When Fe3Al (Fm-3m) is measured, the ordered moment is 1.46 μB (D03, for Fe, 298 K, A site, neutron diffraction). D03 triiron aluminide was studied in r²SCAN+D4, where its local spin moment on Fe equals 2.63 μB.
Experimentally, Sn2Fe3 (R-3m) has an ordered moment of 2.1 μB (single crystal, for Fe, 5 K, saturation magnetization per Fe). kagome Sn₂Fe₃ (space group R3̄m, rhombohedral) was studied in vdW-DF-cx, where its local spin moment on Fe equals 2.10 μB.
chalcopyrite FeAgSe₂ was studied in DFT (LDA), where its local spin moment on Fe equals 2.60 μB.
Experimentally, FeWO4 (P2/c) has an ordered moment of 4.75 μB (for Fe, 30 K, neutron powder diffraction). ferberite (iron(II) tungstate) (space group P2/c, monoclinic) was studied in DFT (r2SCAN), where its local spin moment on Fe equals 3.38 μB.
Experimentally, FeCl2 (R-3m) has an ordered moment of 4.4 μB (hexagonal, for Fe, neutron diffraction). Within rVV10, lawrencite (iron(II) chloride) (space group R3̄m, rhombohedral) is found to have a local spin moment on Fe of 3.47 μB.
filled skutterudite Fe₄PrP₁₂ was studied in r²SCAN+D4 (remark: 4f moments left out), where its local spin moment on Fe equals 0.00 μB.
Measurements on Mo3Fe2O8 (P63mc) find an ordered moment of 4.6 μB (for Fe, 4.2 K, neutron powder diffraction). kamiokite (Mo₃Fe₂O₈) was studied in hybrid DFT (HSE06), where its local spin moment on Fe equals 3.46 μB and its local spin moment on Mo equals 0.01 μB.
Experiment gives Fe2P (P-62m) an ordered moment of 1.7 μB (single crystal, for Fe, 77 K, polarized neutron diffraction at liquid-nitrogen temperature). hexagonal diiron phosphide was studied in DFT-PBE, where its local spin moment on Fe equals 2.19 μB.
copper iron selenide (space group P4̄2m, tetragonal) was studied in MS2, where its local spin moment on Fe equals 3.06 μB.
Experimentally, FeSO4 (CrVO4 type, Cmcm) has an ordered moment of 4.1 μB (for Fe). beta-ferrous sulphate was studied in DFT-PBE, where its local spin moment on Fe equals 3.30 μB.
In the lab, BaFe12O19 (P63/mmc) shows an ordered moment of 4.27 μB (single crystal, for Fe, 4 K, single-crystal neutron diffraction). Within BLYP, barium ferrite (space group P6₃/mmc, hexagonal) is found to have a local spin moment on Fe of 3.56 μB and a local spin moment on O of 0.43 μB.
When CuFeS2 (I-42d) is measured, the ordered moment is 3.57 μB (chalcopyrite, tetragonal, for Fe, 4.2 K, powder neutron diffraction). Within DFT-PBE, copper iron sulfide (space group I4̄2d, tetragonal) is found to have a local spin moment on Fe of 2.95 μB.
Fe₂BP₃O₁₂ (space group P6₃/m, hexagonal) was studied in rev-vdW-DF2, where its local spin moment on Fe equals 3.75 μB.
Experiment gives FePt (P4/mmm) an ordered moment of 2.8 μB (for Fe, by neutron diffraction, on a bulk sample). Within MS2, L10 iron platinum (space group P4/mmm, tetragonal) is found to have a local spin moment on Fe of 3.09 μB and a local spin moment on Pt of 0.00 μB.
As measured, SmFeO3 (Pnma) has an ordered moment of 3.692 μB (single crystal, for Fe, single-crystal neutron diffraction at 300 K). orthoferrite SmFeO₃ (space group Pnma, orthorhombic) was studied in HSEsol (remark: 4f moments left out), where its local spin moment on Fe equals 3.94 μB.
In the lab, FeGe (P213) shows an ordered moment of 1 μB (for Fe). B20 iron germanide was studied in AM05, where its local spin moment on Fe equals 1.08 μB.